Calculated properties

Cs2SnClI5 [I4mm] by AM05 (remark: doubtful) → hole effective mass (harmonic mean over directions) 0.939 m_e
PbSb2O6-type CaSb₂O₆ by HSE06@PBE → calculated VBM–CBM gap 4.6 eV [lab value: band gap = 3.6 eV (layered structure)]
Ga₃YN₄ [No. 156], substitutional Ge on the N site (site 1 of 4), with 6.25% germanium by DFT-PBE → net spin magnetization integrated over the cell 1.019 Bohr magnetons, maximum spin magnetic moment on a single atom 0.162 Bohr magnetons
Nb₂MgO₅ [No. 63] by DFT-PBEsol → a 3.709 Å, lattice constant b 10.85 Å, c 9.779 Å, density 4.898 g/cm³, average nearest-neighbour interatomic distance 1.959 Å, shortest nearest-neighbor distance 1.947 Å
SnGeO₄ (010) surface [No. 65], 6.6 Å thick film by PBE+D3(BJ) → electron affinity 6.4 eV
GaInSe₂ [No. 164], atomically thin sheet, 3-layer by MACE-MPA-0+D3(BJ) (machine-learned potential) → cleaving energy 0.3 J/m2
SnHgCaSr [No. 119] by DFT-PBEsol → volume per atom 29 Å³ per atom
Sn₂HfGeO₈ [No. 10] by DFT-PBEsol → effective mass of electrons 0.25 m_e
W by PW91 → volume per atom 16 Å³ per atom [lab value: volume = 15.85 Å³/atom (diffraction)]
WMoSe4 [P-6m2], under +3% of biaxial strain in the (0001) plane by DFT-PBE → calculated largest spacing between adjacent energy levels near the Fermi level 0.614 eV, calculated energy gap between occupied and unoccupied states 0.614 eV [lab value: Mo0.5W0.5Se2 (monolayer, P63/mmc): optical gap = 1.57 eV (monolayer, 300 K, photoluminescence)]
CrCsF₄ [No. 189] by DFT-PBEsol → volume per atom 17 Å³ per atom [lab value: volume = 17.28 Å³/atom (293 K, diffraction)]
HfGeO4 [Cmmm], N substituting for O (next to 1 Ge and 2 Hf), 12.5% N by AM05 → net spin magnetization integrated over the cell 1 Bohr magnetons, maximum spin magnetic moment on a single atom 0.499 Bohr magnetons
Ga₆In₆P₉SbAs₂ [No. 6] by PET-OMat-S (machine-learned potential) → enthalpy of formation -0.3 eV/atom
Mg2SSe [P3m1] by HSEsol → calculated VBM–CBM gap 3.5 eV
CSi₃ (112̄0) surface [No. 156], 10.1 Å thick film by DFT-PBEsol → E_surf 0.6 J/m2
ottemannite Sn₂S₃ (010) surface, 3.8 Å thick film by DFT-PBE (remark: doubtful: it includes the strain energy of another functional's geometry) → E_surf 0.2 J/m2
Si₂CGe (100) surface [No. 31], 8.4 Å thick film by DFT-PBE → average nearest-neighbour interatomic distance 2.003 Å, height difference between the highest and lowest nuclei in the film 8.172 Å, shortest nearest-neighbor distance 1.789 Å
SnSi₃O₈ [No. 65], neutral O vacancy (next to 1 O, 2 Si and 1 Sn), 24-atom cell, μ_i = μ_i(pure element) by PBEsol+D3 (remark: doubtful: it includes the strain energy of another functional's geometry) → formation enthalpy 4.1 eV
Sn₂ZrSe₃S₃, atomically thin sheet by DFT (r2SCAN) (remark: doubtful) → electron affinity 5.7 eV
TaNbN2 [P-6m2] by DFT-PBEsol (remark: doubtful: it includes the strain energy of another functional's geometry) → enthalpy of formation -1.5 eV/atom
CuNiSe₂S₂ (110) surface [No. 10], 5.8 Å thick film by DFT-PBEsol → average nearest-neighbour interatomic distance 2.262 Å, height difference between the highest and lowest nuclei in the film 4.201 Å, shortest nearest-neighbor distance 2.130 Å
Ni₄HfAs₂ [No. 136], neutral antisite Ni on the Hf sublattice, periodic cell with 28 atoms by DFT (r2SCAN) → mean outward relaxation of the nearest neighbours around the defect -0.018 Å, largest displacement magnitude among host-lattice atoms 0.277 Å
SnMnAs₂O₈ [No. 12] by DFT-PBE → a 8.383 Å, lattice constant b 5.617 Å, c 6.925 Å, density 4.602 g/cm³, average nearest-neighbour interatomic distance 1.771 Å, lattice angle β of the conventional cell 92.42 degrees
LaBN₂ [No. 2], neutral B vacancy (site 1 of 3), periodic cell with 24 atoms by DFT-PBEsol → mean outward relaxation of the nearest neighbours around the defect -0.126 Å, largest displacement magnitude among host-lattice atoms 0.698 Å
YbGePI [No. 160], atomically thin sheet, 3-layer by rev-vdW-DF2 → cleaving energy 0.5 J/m2
LiNbO3-type TaLiO₃ (112̄0) surface, 10.4 Å thick film by r2SCAN+D3(BJ)-ATM → E_surf 1.6 J/m2
Lu (0001) surface [No. 194], 10.9 Å thick film by DFT-PBE → E_surf 1.1 J/m2
Sc4InN5 [C2/m], O substituting for N (next to 1 In and 5 Sc), 1 in 15 by DFT-PBE → substitution energy -2.8 eV
AlN (101̄0) surface, 10.8 Å thick film by LAK (remark: doubtful: it includes the strain energy of another functional's geometry) → E_surf 2.3 J/m2
CdSe, (10-10) film, about 15 Å thick, with Te for the outermost Se by RPBE → electron affinity 4.2 eV
Ti₂PbBaO₆ [No. 107] by DFT (LDA) (remark: doubtful: it includes the strain energy of another functional's geometry) → enthalpy of formation -3.0 eV/atom
AlGa₂PAs₂ (112̄0) surface [No. 156], 4.0 Å thick film by SCAN → IP 5.7 eV